Calculated properties

Al2 Cu3 Ni2 Pt3 (Pm)
functional: TM
magnetization M: 0.12 μ_B/atom

cubic CoO (Fm3̄m)
functional: LAK
remark: not the ground state
magnetization M: 1.50 μ_B/atom

F2 Mn1 Ni1 O2 (Cmmm)
functional: r2SCAN+rVV10
remark: not the ground state
magnetization M: 0.83 μ_B/atom

Fe8 Ni3 Pd3 Pt2 (Amm2)
functional: DFT-r2SCAN
magnetization M: 1.73 μ_B/atom

Co4 Ni1 (Immm)
functional: DFT-r2SCAN
magnetization M: 1.60 μ_B/atom

Re1 S6 Se2 V3 (Imm2)
functional: HSEsol
magnetization M: 0.17 μ_B/atom

Co1 Ni1 Ta1 Ti1 (F4̄3m)
functional: DFT (LDA)
magnetization M: 0.00 μ_B/atom

Cd3Dy (Fm-3m)
functional: DFT-PBEsol
remark: not the ground state
magnetization M: 1.16 μ_B/atom

Cu2 Gd1 (Imma)
functional: DFT-PBEsol
magnetization M: 2.39 μ_B/atom

Cu4 Ir1 Ni3 (Cmm2)
functional: optB88-vdW
magnetization M: 0.11 μ_B/atom

MnRh2Cd4 (P4/mmm), on the lattice of MnRh2Ga4
functional: DFT-PBEsol
magnetization M: 0.00 μ_B/atom

Mn1 S3 Se3 Sn2 (Cm)
functional: HISS
magnetization M: 0.33 μ_B/atom

Al1 O4 V1 Zn1 (Imma), ferromagnetic order
functional: DFT-HSE06
magnetization M: 0.29 μ_B/atom

Fe1 Pd2 Zn1 (I4/mmm), udud magnetic order
functional: DFT-HSE06
magnetization M: 0.00 μ_B/atom

Co3 Ni7 (Amm2), +1% uniaxial deformation along [100]
functional: DFT-PBEsol
magnetization M: 0.94 μ_B/atom

D022 VPt₃, +1.5% (100) biaxial strain, out-of-plane dimension fixed
functional: DFT-PBEsol
magnetization M: 0.14 μ_B/atom
experiment: unstrained VPt3 (I4/mmm): saturation moment per atom 0.025 μB (4.2 K, high-field magnetization to 150 kOe)